Calculations on CaH4Rb2 in I4/mmm with DFT-r2SCAN yield a formation enthalpy of -0.43 eV/atom.
Calculations on Mn2FeIr4Ga in I4/mmm with DFT-r2SCAN yield an average volume per atom of 13.8 Å^3/atom.
With DFT-r2SCAN, we obtain for PtRh3Si4Y2 in P4mm a density of 7.96 g/cm^3, a ΔE vs. competing phases of 28 meV atom⁻¹, an E_coh of 6.06 eV/atom and a density of states at the Fermi energy of 0.33 per eV per atom.
Calculations on KN4NaV2 in Pmma (pair: K Na) with a learned potential yield a minimum energy cost of exchanging two atoms (MLIP) of -0.24 eV and a ML-potential energy of the most stable other small-cell ordering relative to this one of -13 meV atom⁻¹.
Calculations on K4MoO4(SO4) in F222 with an optimally tuned hybrid with spin-orbit coupling yield a theoretical band gap of 8.15 eV.
With DFT-HSE06, we obtain for AgAuGa2O4 in R-3m a formation enthalpy of -1.24 eV/atom.
With DFT-PBEsol, we obtain for Ge2NiY2 in C2/m a formation enthalpy of -0.90 eV/atom.
Calculations on monoclinic copper(II) fluoride in P21/c with r2SCAN+rVV10 yield an average volume per atom of 11.3 Å^3/atom. Measurements on CuF2 (P21/c) find a volume of 11.57 Å³/atom (diffraction).
Calculations on PtRh2O4 in P2/m with DFT-r2SCAN yield a formation enthalpy of -0.69 eV/atom.
With HSE06+D3, we obtain for I4Nb2O3 in C2 a theoretical band gap of 1.41 eV.
Calculations on lanthanum cobaltite in Cm with r2SCAN+U yield a density of 5.52 g/cm^3 and a ΔE vs. competing phases of 205 meV atom⁻¹. In the lab, LaCoO3 (R-3c) shows a density of 7280 kg/m³, or 7.28 g/cm³ (298 K, from lattice constants).
With DFT-r2SCAN, we obtain for Bi5CsTi3 in P6/mmm a formation enthalpy of -0.39 eV/atom.
Calculations on Br3GaSe6 in C2/m with r2SCAN+D4 yield a density of 3.83 g/cm^3 and a ΔE vs. competing phases of 19 meV atom⁻¹.
Calculations on NaCaP in P4/nmm with DFT-PBE yield a density of 1.82 g/cm^3 and an E_coh of 2.88 eV/atom.
With DFT-r2SCAN, we obtain for CuF5Rb3 in P4/mbm an average volume per atom of 18.3 Å^3/atom.
With DD-r2SCANH with spin-orbit coupling, we obtain for 2H β-gallium selenide a lowest direct band-to-band transition energy minus band gap in DD-r2SCANH of 0.12 eV.